Calculations on rhombohedral Fe4NiGa2 [R-3m, #166] with PBEsol+DMFT yield a largest lasting moment of a d shell in the paramagnet of 1.988 μB and a largest instantaneous moment of a d shell of 2.427 μB. With r²SCAN, we obtain for Rb2InH5 [P4/mmm] a formation energy of -0.14 eV/atom. Calculations on tetragonal ordered W0.5Mo0.5O3 [P4/mmm, #123] with LDA yield a calculated band gap of 0.00 eV. With WC, we obtain for tetragonal AuAlS2 [P42/m, #84] (remark: doubtful: it relaxed to a cell whose proportions differ from the given one's by over 8%) a mean electron effective mass of 0.45 m_e. With MACE-MPA-0 (machine-learned potential), we obtain for trigonal Cd4S2SeTe [P3m1, #156] a shear modulus (Hill average) of 13.57 GPa, a Young's modulus (Hill average) of 36.69 GPa, an elastic constant C11 of 58.82 GPa, an elastic constant C12 of 34.14 GPa, an elastic constant C13 of 28.49 GPa and an elastic constant C33 of 70.84 GPa. Calculations on tetragonal Mg2Hf2Zr [I4/mmm, #139] with r²SCAN yield a formation energy of 0.03 eV/atom. Calculations on tetragonal Nb3Fe2Au [P4/mmm, #123] with PET-OMat-S (machine-learned potential) yield a shear modulus (Hill average) of 54.88 GPa, a Young's modulus (Hill average) of 149.6 GPa, an elastic constant C11 of 246.7 GPa, an elastic constant C12 of 139.3 GPa, an elastic constant C13 of 150.5 GPa and an elastic constant C33 of 258.3 GPa. Calculations on monoclinic Sr3Zn4Si2 [C2/m, #12] (at 3 GPa) with PBEsol+D3(BJ) yield a density of states within about 0.2 eV of the Fermi level of 0.438 states/eV per atom. Calculations on monoclinic Cd6S2SeTe3 [Cm, #8] (-1% biaxial strain in the (001) plane) with AM05 yield a volume of 30.3 Å³/atom. Calculations on orthorhombic hydrogen chloride [Pnma, #62] with HSE06+D3 (remark: doubtful: two programs disagree under rev-vdW-DF2) yield a lattice constant b of 6.113 Å. Calculations on trigonal K3ErV2O8 [P-3m1, #164] with PBEsol0 yield a largest spin moment on one atom of 2.965 μB. With GGA-PBEsol, we obtain for orthorhombic Si2CN4 [Aea2, #41] (-0.5% uniaxial strain along [010]) a volume of 13.4 Å³/atom. Calculations on hexagonal Ti5Ta [P-62m, #189] (-2.4% uniaxial strain along [0001]) with HSE12s yield a density of states within about 0.2 eV of the Fermi level of 0.937 states/eV per atom, an energy relative to the unstrained cell of 7.039 meV/atom and a uniaxial stress, positive in tension of -5.353 GPa. With GFN1-xTB (tight binding), we obtain for wurtzite indium monoarsenide [P63mc, #186] (-0.8% biaxial strain in the (10-10) plane) a volume of 27.9 Å³/atom. As measured, unstrained InAs (F-43m) has a volume of 27.79 Å³/atom (diffraction). With r²SCAN, we obtain for HgS [P42/mnm] an energy relative to the R3m structure of 30.20 meV/atom. With WC, we obtain for PbHgSe2 [P3m1] a hole mass (harmonic mean over directions) of 0.587 m_e. With GGA-PBEsol, we obtain for monoclinic Cs2H2Te [C2/c, #15] (+2% biaxial strain in the (010) plane, other dimensions held) a calculated smallest direct gap of 2.846 eV. With PBEsol+DMFT, we obtain for rambergite (manganous sulfide) (at 4.5 GPa) (remark: not the ground state) a largest lasting moment of a d shell in the paramagnet of 4.304 μB and a largest instantaneous moment of a d shell of 4.368 μB. Calculations on monoclinic CuAg2N [C2/m, #12] (on the lattice of CuAg2O) with r²SCAN yield a mean distance to the nearest neighbour of 2.116 Å and a mean distance from the N site to its 2 nearest neighbours of 1.921 Å. With GGA-PBEsol, we obtain for monoclinic ordered TaW0.25Mo0.75 [C2/m, #12] a formation energy of -0.17 eV/atom. Calculations on V2GaC MAX phase (+2% biaxial strain in the (0001) plane) with CHGNet 0.3.0 (machine-learned potential) yield an energy relative to the unstrained cell of 4.239 meV/atom and a mean in-plane stress, positive in tension of 2.887 GPa. With GGA-PBEsol, we obtain for orthorhombic Ag2MgSiS4 [Pmn21, #31] a formation energy of -0.67 eV/atom. With r²SCAN+D3(BJ), we obtain for tetragonal Zr3Te2 [I4/mmm, #139] (+1.5% biaxial strain in the (001) plane) a lattice constant a of 3.803 Å, a lattice constant c of 17.90 Å, a density of 6.785 g/cm³, a mean distance to the nearest neighbour of 2.964 Å, a shortest distance from Te to its first shell of neighbours of 2.956 Å and a longest distance from Te to its first shell of neighbours of 2.995 Å. With PET-OMat-S (machine-learned potential), we obtain for tetragonal Sc2Hf2CoIrCu2 [P-4m2, #115] (+4.5% biaxial strain in the (100) plane, other dimensions held) an energy relative to the unstrained cell of 56.89 meV/atom and a mean in-plane stress, positive in tension of 10.98 GPa. With GGA-PBEsol, we obtain for monoclinic Co6Cu3AlIn2 [C2/m, #12] a density of 8.984 g/cm³, a mean distance to the nearest neighbour of 2.481 Å, a lattice constant a of 8.967 Å, a lattice constant b of 5.202 Å, a lattice constant c of 6.347 Å and a β of the conventional cell of 90.50 °. With r²SCAN, we obtain for Zr4FeIr3 [I4/mmm] a bulk modulus of 181 GPa. With GGA-PBEsol, we obtain for triclinic dicalcium diarsenate [P-1, #2] a median energy of the optical transitions of 9.331 eV. Calculations on tetragonal Ti3Au2In [P4/mmm, #123] (at 4 GPa) with HSE (remark: doubtful) yield a net magnetic moment of 0.46 μB/atom. Calculations on orthorhombic In3GaAs3Sb [Amm2, #38] with r²SCAN yield a formation energy of -0.35 eV/atom. With rVV10, we obtain for rhombohedral CB4Cl6O [R3m, #160] a volume of 20.8 Å³/atom. Experimentally, CB4Cl6O (R3m) has a volume of 22.69 Å³/atom (292 K, diffraction). Calculations on VNi2Al [P4/mmm] (-1% biaxial strain in the (001) plane) with HISS yield a volume of 11.5 Å³/atom. Calculations on monoclinic HgZn4S2Te3 [Cm, #8] (-1.5% biaxial strain in the (001) plane) with Stillinger-Weber (force field) yield a volume of 25.4 Å³/atom.